revPBE+D3(BJ) predicts that elpasolite dipotassium sodium hexafluoroaluminate (under biaxial strain of +2% in the (110) plane) has a strain-induced change in total energy of 3.095 meV atom⁻¹ and an average in-plane stress (tensile positive) of 1.705 GPa.
HSE06 predicts that orthorhombic-I hafnia in No. 61 (with the lattice vectors of TiO2) has a theoretical electronic band gap of 5.35 eV. Experiment gives unstrained HfO2 (P21/c) a band gap of 5.9 eV.
GGA-PBE predicts that TiZrSi4 in No. 22 (+1.6% [010] uniaxial strain) has a theoretical electronic band gap of 0.00 eV.
PBE+D3(BJ) predicts that HgCd2MgTe4 in No. 8 (-1.2% [001] uniaxial strain) has a m_h* (harmonic average over directions) of 0.178 m_e.
r2SCAN+D3(BJ) predicts that Heusler Zn2CuAu has an electronic density of states near the Fermi level (within about 0.2 eV) of 0.233 states/eV per atom and a mean Fermi velocity ⟨v_F⟩ of 14.23 10⁵ m/s.
GGA-PBE gives a two-dimensional crystal of mercury(II) chloride (HgCl2) an ionisation energy of 7.73 eV.
SevenNet-l3i5 (machine-learned potential) predicts that Zr4TiN5 in R-3m has a cell volume per atom of 11.8 Å³/atom.
optB86b-vdW predicts that RuRe in No. 221 has an electronic density of states near the Fermi level (within about 0.2 eV) of 1.770 states/eV per atom, a mean Fermi velocity ⟨v_F⟩ of 3.893 10⁵ m/s, an electron spin polarization in an energy window around E_F of 5.53 % and a largest local magnetic moment (spin contribution) of 0.244 Bohr magnetons.
GGA-PBEsol gives La2Ni4Zn3Ge3 in P6/mmm (+2.4% biaxial strain in the (0001) plane, other dimensions held) a theoretical electronic band gap of 0.00 eV.
MACE-MPA-0 (machine-learned potential) predicts that Sn4SiGe5 in Imm2 (+3% uniaxial strain along [010]) has a cell volume per atom of 27.8 Å³/atom.
r²SCAN gives PtMg2 in No. 180 (under biaxial strain of -2% in the (10-10) plane) an electronic density of states near the Fermi level (within about 0.4 eV) of 0.321 states/eV per atom, a strain-induced change in total energy of 8.092 meV atom⁻¹ and an average in-plane stress (tensile positive) of -3.604 GPa.
GGA-PBE predicts that La2Zr2O7 in Fd-3m (+4.5% uniaxial strain along [001], other dimensions held) has an electron effective mass m* of 0.93 m_e.
GGA-PBE gives a two-dimensional crystal of SnGeSe4 (biaxial in-plane strain ε = -1.2%) a strain-induced change in total energy of 3.221 meV atom⁻¹ and an avg. in-plane σ_2D (tension > 0) of -1.056 N/m.
MACE-MPA-0 (machine-learned potential) predicts that AlFe2Mo in No. 225 (remark: not the ground state) has a VRH shear modulus G of 88.69 GPa, a VRH Young's modulus of 233.5 GPa, a C11 of 286.0 GPa, a C12 of 175.3 GPa, a C44 of 121.6 GPa and a Poisson's ratio from the Hill-averaged bulk and shear moduli of 0.317.
PET-OMat-S (machine-learned potential) gives Fe2Mn in No. 164 (under biaxial strain of -1.5% in the (0001) plane) a strain-induced change in total energy of 1.252 meV atom⁻¹ and an average in-plane stress (tensile positive) of -0.682 GPa.
LDA gives V3TiO8 in No. 10 a magnetic moment per atom of 0.24 μ_B/atom.